compound	symmetry	system	functional	remark	result	experimental value
AlAs3BIn	Cm	-	HSE06 hybrid DFT	-	theoretical smallest direct gap 1.228 eV	-
MoN5Nb4	Amm2	-	SCAN+rVV10	-	density of states within about 0.2 eV of the Fermi level 0.262 states/eV per atom	-
SrCaTi2N4	P4mm	-	vdW-DF2	-	bulk modulus 121 GPa	-
Cu2Pt3	R-3m	at 8 GPa	r2SCAN meta-GGA	doubtful: the average over energy may be far from the value at the Fermi level itself, and can even change the other way	density of states within about 0.2 eV of the Fermi level 0.743 states/eV per atom	-
B4CoFe4Ni	C2/m	-	PET-OMat-S (machine-learned potential)	-	formation energy -0.25 eV/atom	-
Ca2NiPt3	R-3m	-	r2SCAN meta-GGA	-	volume 17.7 Å³/atom	-
Se2Te2TiZr	P3m1	+0.5% axial strain in the [11-20] direction	HSE06+D3(BJ)	-	density of states within about 0.2 eV of the Fermi level 0.201 states/eV per atom; energy relative to the unstrained cell 0.213 meV/atom; uniaxial stress, positive in tension 0.491 GPa	-
alpha-Li2O	-	+1% axial strain in the [001] direction	rigid-ion Morse (force field)	-	volume 8.3 Å³/atom	unstrained Li2O (Fm-3m): volume = 8.18 Å³/atom (diffraction)
ordered Mo0.5W0.5F5	P-1	-	r2SCAN+rVV10	-	net magnetic moment 0.17 μB/atom	-
CuNbNi6	Cmmm	at 4 GPa	r2SCAN meta-GGA	-	density of states within about 0.2 eV of the Fermi level 1.012 states/eV per atom	-
Ca2F2FeO2	I4/mmm	-	r2SCAN meta-GGA	-	formation energy -3.08 eV/atom	-
AuBi3O6	P2/m	-	PBEsol+U	-	mean electron effective mass 0.99 m_e	-